## In3Na5O4 in Pmm2, +0.5% uniaxial strain along [010]
DFT (r2SCAN) results
calculated E_gap: 0.0 eV

## RuNiAl4 in I4/mmm, (001) plane strained biaxially by -1.5%, remaining dimensions unchanged
DFT (PBEsol) results
calculated E_gap: 0.0 eV

## PdPt2Co3O6 in C2/m, ε_biax = -1.2% in the (001) plane
DFT (PBE) results
calculated E_gap: 0.0 eV

## ordered HfS0.5Se1.5 in P3m1
r2SCAN+rVV10 results
calculated E_gap: 0.6 eV
measured: HfS0.5Se1.5 (alloy, P-3m1): band gap 1.35 eV (300 K, optical absorption edge)

## L12 NbCo3, ε_biax = -2% in the (001) plane
DFT (PBE) results
calculated E_gap: 0.0 eV

## barium indate in Pmm2
DFT (PBEsol) results
calculated E_gap: 0.5 eV
measured: Ba2In2O5 (Ima2): optical gap 2.94 eV (at an unstated temperature, by diffuse reflectance spectroscopy, on a polycrystal)

## CsRbFCl in P4mm
HSE06@PBE results
calculated E_gap: 6.2 eV

## LiBeN in P21/c
PBE+D4 results
calculated E_gap: 2.7 eV

## InAlS3 in P63/mmc
DFT (PBE) results
calculated E_gap: 1.0 eV

## ordered InP0.5Sb0.5 in P3m1, cell parameters taken from In2AsSb
DFT (PBEsol) results
calculated E_gap: 0.0 eV

## monoclinic InGaO3, (010) plane strained biaxially by +4.5%, remaining dimensions unchanged
HSE06@PBE results
calculated E_gap: 2.8 eV
measured: unstrained InGaO3 (β-Ga2O3 type, C2/m): band gap 3.3 eV (approximate)

## MoTa2VO8 in Cm, ε_biax = +1% in the (001) plane
DFT (r2SCAN) results
calculated E_gap: 0.0 eV